Computed values

Calculations on ordered AlP₀.₂₅As₀.₅Sb₀.₂₅ [Pm, monoclinic] with MS2 yield a computed smallest valence-to-conduction band gap at the same k-point of 1.334 eV.

With DFT (LDA), we obtain for MgZn₂ [C2/c, monoclinic] (remark: doubtful: it includes the strain energy of another functional's geometry) an E − E(P63/mmc) of 121.4 meV atom⁻¹.

With GFN1-xTB (tight binding), we obtain for InP a volume of 26.7 A^3/atom. Measurements on it find a volume of 25.27 Å³/atom (diffraction).

With GW (G0W0@PBEsol), we obtain for BaGeO₃ [Amm2, orthorhombic] (using the BaSiO₃ cell parameters) a computed smallest valence-to-conduction band gap at the same k-point of 4.133 eV.